Calculated properties

* Bi2Pt3S2 (I213), neutral V_S center, 28-atom simulation cell: DFT (PBE) density of electronic states g(E) within roughly 0.4 eV on either side of the Fermi level 0.308 states/eV per atom
* Cu2Sb-type manganese aluminum germanide (P4/nmm): DFT (r2SCAN) density of electronic states g(E) within roughly 0.4 eV on either side of the Fermi level 0.355 states/eV per atom, spin polarization near EF 26.45 %, highest spin magnetic moment among all atomic sites 2.410 μ_B [experimental value: ordered moment = 1.4 μB (powder, for Mn, neutron diffraction)]
* HfSeTe (P-6m2), Sb_Hf center (next to 6 Se), doped with 25% antimony and biaxially strained by -0.5% in the (0001) plane: DFT (LDA) density of electronic states g(E) within roughly 0.4 eV on either side of the Fermi level 0.575 states/eV per atom
* fcc metallic silver, neutral V_Ag center, 27-atom simulation cell: DFT (PBE) (remark: doubtful: the k-mesh, or the interpolation on it, may be too coarse) density of electronic states g(E) within roughly 0.4 eV on either side of the Fermi level 0.334 states/eV per atom
* Li2AuP (P63/mmc), Mg substituting for Au, 12.5% Mg: revPBE density of electronic states g(E) within roughly 0.4 eV on either side of the Fermi level 0.105 states/eV per atom
* Si4TaTi (C2), Zr_Ti center, 1 out of 5: r²SCAN+SOC density of electronic states g(E) within roughly 0.4 eV on either side of the Fermi level 0.379 states/eV per atom
* delta-molybdenum mononitride (P63mc), neutral He_i center, 32-atom simulation cell: DFT (PBEsol) density of electronic states g(E) within roughly 0.4 eV on either side of the Fermi level 0.359 states/eV per atom
* AlI3P3Pt4Tl (P3m1): PW91 density of electronic states g(E) within roughly 0.4 eV on either side of the Fermi level 0.433 states/eV per atom
* Al2C2Nb3Ti (P3m1), B_C center (next to 3 Nb and 3 Ti), 1 out of 8: DFT (PBEsol) density of electronic states g(E) within roughly 0.4 eV on either side of the Fermi level 0.362 states/eV per atom
* B2 iron rhodium (Pm-3m), Mn_Fe center, 12.5% Mn doping: DFT (PBE) (remark: doubtful) density of electronic states g(E) within roughly 0.4 eV on either side of the Fermi level 0.830 states/eV per atom
* AuCuNi2Sn4 (P2/m): DFT (r2SCAN) density of electronic states g(E) within roughly 0.4 eV on either side of the Fermi level 0.402 states/eV per atom
* MoS4Zr (P-6m2), Cl_S center (next to 3 Zr), -1.6% biaxial strain in the (0001) plane, 1/16 doping: r²SCAN+D3(BJ)-ATM density of electronic states g(E) within roughly 0.4 eV on either side of the Fermi level 0.247 states/eV per atom
* ordered W0.5Mo0.5Si2 (Cmme): DFT (r2SCAN) density of electronic states g(E) within roughly 0.4 eV on either side of the Fermi level 0.096 states/eV per atom
* Pt2Sr (Fd-3m): AM05 density of electronic states g(E) within roughly 0.4 eV on either side of the Fermi level 0.566 states/eV per atom
* Co3Ru3TaTi (P4mm): DFT (r2SCAN) density of electronic states g(E) within roughly 0.4 eV on either side of the Fermi level 1.140 states/eV per atom
* NiRuSi4 (P4/mmm): RPBE density of electronic states g(E) within roughly 0.4 eV on either side of the Fermi level 0.343 states/eV per atom
* Al2B2N3P (P-6m2): DFT (LDA) density of electronic states g(E) within roughly 0.4 eV on either side of the Fermi level 0.083 states/eV per atom, maximum phonon frequency at Γ (simulation cell) 904.7 cm^-1
* FeCoNi (I4mm): DFT (PBEsol) density of electronic states g(E) within roughly 0.4 eV on either side of the Fermi level 1.104 states/eV per atom, spin polarization near EF -50.79 %, highest spin magnetic moment among all atomic sites 2.495 μ_B
* C2NbSi (P63mc): DFT (PBEsol) density of electronic states g(E) within roughly 0.4 eV on either side of the Fermi level 0.380 states/eV per atom
* S3SeTaW (P3m1), neutral V_S center (site 2 of 6), 36-atom simulation cell: r²SCAN+D3(BJ)-ATM+SOC density of electronic states g(E) within roughly 0.4 eV on either side of the Fermi level 0.357 states/eV per atom
* Zr3TaC4 (Pm-3m): LAK density of electronic states g(E) within roughly 0.4 eV on either side of the Fermi level 0.181 states/eV per atom
* Pt5S5Se3Te2 (Cm): LAK density of electronic states g(E) within roughly 0.4 eV on either side of the Fermi level 0.174 states/eV per atom
* FeLiP (P4/nmm), Cu_Fe center, 1 out of 8: DFT (PBEsol) density of electronic states g(E) within roughly 0.4 eV on either side of the Fermi level 0.396 states/eV per atom
* O4TiW (Pmma): DFT (LDA) density of electronic states g(E) within roughly 0.4 eV on either side of the Fermi level 0.348 states/eV per atom